DFT results

Calculations on CdZn2BeTe4 in Pm with PET-MAD-S 1.6 (machine-learned potential) (remark: without LO-TO splitting) yield a highest Γ-point phonon frequency of 420 cm-1.

With PET-OMAD-S (machine-learned potential), we obtain for Zn2STe in P3m1 (remark: without LO-TO splitting) a highest Γ-point phonon frequency of 295 cm-1.

With BEEF-vdW, we obtain for SiC in Cmmm (at 6 GPa) (remark: doubtful: the k-mesh, or the interpolation on it, may be too coarse; without LO-TO splitting) a highest Γ-point phonon frequency of 1442 cm-1. Experiment gives SiC (3-layer polytype, F-43m) at ambient pressure a highest zone-centre phonon of 795 cm⁻¹ (Raman).

With MACE-MPA-0 (machine-learned potential), we obtain for AlGaHfTi in Pmmm (on the lattice of TiNbGaAl) (remark: without LO-TO splitting) a highest Γ-point phonon frequency of 295 cm-1.

Calculations on Co2MnLu2 in Immm (on the lattice of Y2MnCo2) with r2SCAN meta-GGA (remark: doubtful; without LO-TO splitting) yield a highest Γ-point phonon frequency of 192 cm-1.

With r2SCAN meta-GGA, we obtain for Mg2Cd2SeTe3 in R3m (remark: without LO-TO splitting) a highest Γ-point phonon frequency of 276 cm-1.

Calculations on GaPdCoTi in I-4m2 (at 4 GPa) with HSE06 hybrid DFT (remark: without LO-TO splitting) yield a highest Γ-point phonon frequency of 291 cm-1.

With r2SCAN meta-GGA, we obtain for ω-Ti (remark: without LO-TO splitting) a highest Γ-point phonon frequency of 235 cm-1.

With BEEF-vdW, we obtain for Ni2AuPb in Fm-3m (remark: without LO-TO splitting) a highest Γ-point phonon frequency of 156 cm-1.

Calculations on IrLaAs in I4_1md (+2% biaxial strain in the (100) plane, other dimensions held) with PET-MAD-S 1.6 (machine-learned potential) (remark: without LO-TO splitting) yield a highest Γ-point phonon frequency of 212 cm-1.

With BEEF-vdW, we obtain for B4P3Sb in P3m1 (-0.5% uniaxial strain along [1-100]) (remark: doubtful: the smearing may have much effect on the result; without LO-TO splitting) a highest Γ-point phonon frequency of 787 cm-1.

With PET-OMAD-S+D3(BJ) (machine-learned potential), we obtain for Sc2Se2Te in Immm (remark: without LO-TO splitting) a highest Γ-point phonon frequency of 264 cm-1.

Calculations on Bi2OS2 in P4/nmm with r²SCAN+D3(BJ) (remark: without LO-TO splitting) yield a highest Γ-point phonon frequency of 484 cm-1.

With r2SCAN meta-GGA, we obtain for RbIn2TlSe4 in P-6m2 (+2% biaxial strain in the (10-10) plane, other dimensions held) (remark: without LO-TO splitting) a highest Γ-point phonon frequency of 201 cm-1.

With PET-OMat-S (machine-learned potential), we obtain for GaCr2B in P6_3/mmc (remark: without LO-TO splitting) a highest Γ-point phonon frequency of 703 cm-1.

With DFT (PBEsol), we obtain for Sn3HfS7Se in R3m (remark: without LO-TO splitting) a highest Γ-point phonon frequency of 325 cm-1.

With DFT (PBEsol), we obtain for ferroelectric LiNbO3 in R3c (+2% biaxial strain in the (0001) plane) (remark: without LO-TO splitting) a highest Γ-point phonon frequency of 869 cm-1. As measured, unstrained LiNbO3 (R-3) has a highest zone-centre phonon of 738 cm⁻¹ (powder, Raman scattering).

Calculations on ordered Sn0.5Ge0.5O in P4/nmm (+2% uniaxial strain along [100]) with rev-vdW-DF2 (remark: without LO-TO splitting) yield a highest Γ-point phonon frequency of 518 cm-1.

With DFT (PBEsol), we obtain for Ir2Ru4WTa in C2/m (remark: without LO-TO splitting) a highest Γ-point phonon frequency of 254 cm-1.

With DFT (PBEsol), we obtain for AlCoRuZr in F-43m (remark: without LO-TO splitting) a highest Γ-point phonon frequency of 299 cm-1.

With PET-OMat-S (machine-learned potential), we obtain for CsRbLiInH6 in P3m1 (remark: without LO-TO splitting) a highest Γ-point phonon frequency of 1294 cm-1.

With PET-OMat-S (machine-learned potential), we obtain for GaTi6Sb in Pm-3 (remark: without LO-TO splitting) a highest Γ-point phonon frequency of 300 cm-1.

With r2SCAN meta-GGA, we obtain for Ta3N5 in Cmcm (+1.5% biaxial strain in the (010) plane) (remark: without LO-TO splitting) a highest Γ-point phonon frequency of 884 cm-1. In experiments on Ta3N5 (orthorhombic Ta3N5, Cmcm), the highest zone-centre phonon is 910 cm⁻¹ (film, 300 K, Raman spectroscopy).

Calculations on HgSiN2 in I-42d with r2SCAN meta-GGA (remark: without LO-TO splitting) yield a highest Γ-point phonon frequency of 932 cm-1.

Calculations on B20 NiSi (-2% biaxial strain in the (001) plane) with r2SCAN meta-GGA (remark: without LO-TO splitting) yield a highest Γ-point phonon frequency of 401 cm-1. Measurements on NiSi (Pnma) find a highest zone-centre phonon of 398 cm⁻¹ (film, Raman scattering at room temperature).

With r2SCAN meta-GGA, we obtain for Mg2SiO4 in P-3m1 (remark: without LO-TO splitting) a highest Γ-point phonon frequency of 986 cm-1. When Mg2SiO4 (spinel, Fd-3m) is measured, the highest zone-centre phonon is 837 cm⁻¹ (powder, micro-Raman).

With r2SCAN meta-GGA, we obtain for Ta2Mn2Ir3Rh in Fmmm (remark: without LO-TO splitting) a highest Γ-point phonon frequency of 246 cm-1.

With DFT (PBEsol), we obtain for IrPtSn4 in P4/mmm (+0.8% biaxial strain in the (001) plane) (remark: without LO-TO splitting) a highest Γ-point phonon frequency of 190 cm-1.

With r2SCAN meta-GGA, we obtain for Ga2BSb3 in Imm2 (remark: without LO-TO splitting) a highest Γ-point phonon frequency of 538 cm-1.

Calculations on chalcopyrite CdGeP2 in I-42d (-1% uniaxial strain along [001]) with r2SCAN meta-GGA (remark: without LO-TO splitting) yield a highest Γ-point phonon frequency of 385 cm-1.

Calculations on MoTi8 in I4/mmm with PET-OMat-S (machine-learned potential) (remark: without LO-TO splitting) yield a highest Γ-point phonon frequency of 236 cm-1.

Calculations on NbRbO3 in P4mm with r2SCAN meta-GGA (remark: without LO-TO splitting) yield a highest Γ-point phonon frequency of 855 cm-1.